crystal & symmetry & case & theory & remark & result & measured \\
\hline
CuAu-ordered InGaSb$_{2}$ & - & - & LDA & doubtful & C$_{13}$ 38.43 GPa; C$_{33}$ 76.18 GPa; C$_{44}$ 32.68 GPa & - \\
Ni & - & - & PW91 & - & bulk modulus B$_{0}$ 196 GPa & bulk modulus 190 GPa (fcc) \\
ZrSSe & P3m1, trigonal & uniaxially strained by -2.4% along [11$\bar{2}$0] & optB88-vdW & without LO-TO splitting & highest optical phonon frequency at Γ 314 cm^-1 & - \\
Ta$_{2}$Nb$_{4}$AsP$_{5}$ & Cm, monoclinic & uniaxially strained by +1% along [010] & PBEsol & - & V/N 16 Å³ per atom & - \\
Ga-I & - & (100) biaxial strain, ε = +1% & WC & doubtful & average DOS within approximately ±0.2 eV of the Fermi level 0.201 states/eV per atom & - \\
PtPdGe$_{2}$ & P2$_{1}$, monoclinic & - & r2SCAN & - & computed E$_{g}$ 0.0 eV & - \\
Li$_{3}$SrAlTe$_{4}$ & P$\bar{4}$3m, cubic & - & LDA & - & hole conductivity effective mass (directional harmonic mean) 0.722 m₀ & - \\
pyrochlore Y$_{2}$Hf$_{2}$O$_{7}$ & - & uniaxially strained by +1% along [110] & PBE & doubtful: the differences between the cells may be largely numerical noise or rounding & hole conductivity effective mass (directional harmonic mean) 0.775 m₀ & - \\
PtSnNb$_{2}$Se$_{8}$ & P3m1, trigonal & - & HSE06 & - & computed E$_{g}$ 0.0 eV & - \\
Co$_{4}$HfNbSi$_{4}$ & Cmmm, orthorhombic & - & PET-OMat-S (machine-learned potential) & - & V/N 13 Å³ per atom & - \\
RuWCrN$_{3}$ & P3m1, trigonal & - & LDA & doubtful: it includes the strain energy of another functional's geometry & ΔE$_{f}$ -0.4 eV/atom & - \\
ZrMoCN & P3m1, trigonal & uniaxially strained by -1.5% along [0001] & r2SCAN & - & lattice constant a 3.127 Å; lattice parameter c 5.546 Å; theoretical density 7.540 g/cm3; average nearest-neighbor distance ⟨d$_{NN}$⟩ 2.228 Å; distance from carbon to the closest atom in its first coordination shell 2.176 Å; longest C–neighbour distance in the first coordination sphere 2.371 Å & - \\
Ag3SBr & R3 & - & PET-MAD-S 1.6 (machine-learned potential) & - & Voigt–Reuss–Hill shear modulus 8.85 GPa; Young's modulus (Voigt–Reuss–Hill average) 24.67 GPa; C$_{11}$ 52.49 GPa; C$_{12}$ 34.51 GPa; C$_{13}$ 31.76 GPa; C$_{33}$ 46.58 GPa & - \\
double perovskite Cs$_{2}$NaYCl$_{6}$ & - & constrained to the Cs$_{2}$NaLaCl$_{6}$ lattice & PBEsol & doubtful & hole conductivity effective mass (directional harmonic mean) 1.961 m₀ & - \\
WRu$_{3}$O$_{8}$ & P2/m, monoclinic & (001) biaxial strain, ε = +3% & r2SCAN & doubtful: the average over energy may be far from the value at the Fermi level itself, and can even change the other way & average DOS within approximately ±0.4 eV of the Fermi level 0.535 states/eV per atom & - \\
ScGaO3 & C2/m & - & PBE & - & electron effective mass m* 0.58 m₀ & - \\
quartz (SiO$_{2}$) & P3$_{1}$21, trigonal & - & PBEsol & - & ΔE$_{f}$ -2.9 eV/atom & formation enthalpy -910.6 kJ/mol (298.15 K, CODATA key value) \\
tetragonal perovskite PbTiO$_{3}$ & - & uniaxially strained by +1.6% along [001] & PBE & - & ε(0) 31 & unstrained PbTiO3 (tetragonal perovskite, P4mm): static permittivity 200 (298 K) \\
CuSiO$_{3}$ & Imm2, orthorhombic & - & r2SCAN & - & average DOS within approximately ±0.2 eV of the Fermi level 0.244 states/eV per atom; spin polarisation near the Fermi level -99.65 %; largest single-site spin moment (m$_{max}$) 0.623 μ_B & - \\
Mn2CoNi & Pmmm & - & PET-OMat-S (machine-learned potential) & not the ground state & V/N 11 Å³ per atom & - \\
InScAlN$_{3}$ & P3m1, trigonal & - & PBEsol & - & V/N 11 Å³ per atom & - \\
AlPO$_{4}$ & P6$_{3}$mc, hexagonal & (0001) biaxial strain, ε = +1.2% & PBE+D4 & - & strain energy E$_{s}$ 3.232 meV/atom; avg. in-plane stress (+ = tension) 2.402 GPa & - \\
In$_{2}$AlP$_{2}$Sb & Imm2, orthorhombic & - & r2SCAN & - & theoretical density 4.557 g/cm3; average nearest-neighbor distance ⟨d$_{NN}$⟩ 2.536 Å; lattice constant a 4.202 Å; unit-cell edge length b 4.250 Å; lattice parameter c 17.97 Å; average distance from the P site to its 4 nearest neighbors 2.540 Å & - \\
InB$_{2}$Sb$_{3}$ & Fmm2, orthorhombic & - & LDA & - & computed E$_{g}$ 0.0 eV & - \\